Calculated properties

Formula & Symmetry & System & Functional & Remark & Result & experimental value \\
\hline
tungsten telluride WTe2 & - & isolated sheet, -3% uniaxial strain along a shortest lattice vector & DFT (PBE) & - & m_h* (harmonic average over directions) 0.435 m0; total energy per atom referenced to zero strain 9.911 meV atom⁻¹; σ_2D (uniaxial, tensile positive) -3.024 N/m & - \\
Ge & P43212 & +2.4% uniaxial strain along [110], other dimensions held & Tersoff (force field) & - & lowest ω_opt(Γ) (< 0 if imaginary) 55.31 cm-1 & - \\
Sb4Te2Se & R-3m, No. 166 & on the lattice of Bi4Te2Se & DFT (PBEsol) & - & average nearest-neighbor distance ⟨d_NN⟩ 3.016 Å; mean distance between the Sb site and its first-shell neighbors 3.016 Å & - \\
Pb3CdSSe3 & R3m, No. 160 & - & DFT (PBE) & without LO-TO splitting & top zone-centre optical mode 203 cm-1 & - \\
Pr2MnN2Cl2 & I4/mmm, No. 139 & - & MACE-MPA-0 (machine-learned potential) & - & incompressibility 59 GPa & - \\
hafnium zirconium oxide HfZrO4 & P-4m2, No. 115 & - & DFT (PBE) & - & lowest ω_opt(Γ) (< 0 if imaginary) 54.30 cm-1; ε_∞ (isotropic average) 5.256 & - \\
GeIn2Te4 & - & isolated sheet, +1.5% biaxial strain in its plane & DFT-LDA & - & WF 5.43 eV & - \\
cobalt nickel silicide Co3Ni2Si10 & C2/m, No. 12 & -1% uniaxial strain along [001] & DFT (PBEsol) & - & distance from silicon to the furthest atom in its first coordination sphere 2.681 Å; mean lateral strain ε_lat 0.239 % & - \\
AlIn2P2As & I-4m2, No. 119 & - & DFT (PBEsol) & without LO-TO splitting & top zone-centre optical mode 395 cm-1 & - \\
GaAlB2N4 & Cm, No. 8 & - & DFT-LDA & - & m_h* (harmonic average over directions) 0.691 m0 & - \\
cobalt silicide CoSi2 & P6/mmm, No. 191 & - & r2SCAN meta-GGA & doubtful: it includes the strain energy of another functional's geometry & total energy relative to the CaF₂-type structure 868.3 meV atom⁻¹ & - \\
copper sulfide CuS & P42/mmc, No. 131 & +3% biaxial strain in the (001) plane & DFT (PBEsol) & doubtful & strain perpendicular to the (001) plane -2.279 % & - \\
ZnNiSi2O6 & C2/c, No. 15 & - & DFT (PBEsol) & - & max. atomic spin moment m_s 1.649 μB & - \\
hafnium tungsten titanium silicide HfWTi2Si4 & Pm, No. 6 & - & PET-OMAD-S (machine-learned potential) & - & Hill shear modulus 100.7 GPa; VRH-averaged elastic modulus E 251.0 GPa; Poisson's ratio (Voigt–Reuss–Hill average) 0.247; longitudinal wave velocity of the polycrystalline aggregate 6.130 km/s; polycrystalline shear wave velocity 3.554 km/s; Debye temperature from elastic constants 477.7 K & - \\
barium lead tin oxide BaPbSn2O6 & Amm2, No. 38 & -1.5% biaxial strain in the (100) plane & DFT (PBEsol) & - & theoretical VBM–CBM gap 1.18 eV & - \\
Ti4N4Cl3Br & - & isolated sheet & r2SCAN+rVV10 & - & in-plane ⟨Y_2D⟩ 162.9 N/m & - \\
Mn2Fe3Ni5 & P2/m & -1.5% biaxial strain in the (001) plane & DFT (PBE) & - & mean atomic volume 11.5 Å³ per atom & - \\
Sn3SiO8 & Cmmm & +3% uniaxial strain along [001] & PW91 & doubtful: the gap is so narrow that the bands may be inverted & m_h* (harmonic average over directions) 1.677 m0 & - \\
hexagonal WSi2 & P6422 & - & HSE06 hybrid DFT & - & theoretical smallest direct gap 1.125 eV & - \\
PbSiC2 & P-3m1, No. 164 & - & rev-vdW-DF2 & - & density of states within about 0.2 eV of the Fermi energy 0.445 states/eV per atom & - \\
Al4PAs3 & P-4m2, No. 115 & - & PET-MAD-S 1.6 (machine-learned potential) & - & mean atomic volume 22.3 Å³ per atom & - \\
NaCl-type KBr & - & at 1 GPa & r2SCAN meta-GGA & - & mean atomic volume 34.2 Å³ per atom & KBr (Fm-3m) at ambient pressure: volume = 35.94 Å³/atom (diffraction) \\
platinum bismuth arsenide Pt2Bi3As & P21, No. 4 & - & DFT (PBEsol) & - & theoretical VBM–CBM gap 0.00 eV & - \\
MgZn5O6 & Cm & +1.6% biaxial strain in the (001) plane & HSE06@PBE & - & theoretical smallest direct gap 2.717 eV & - \\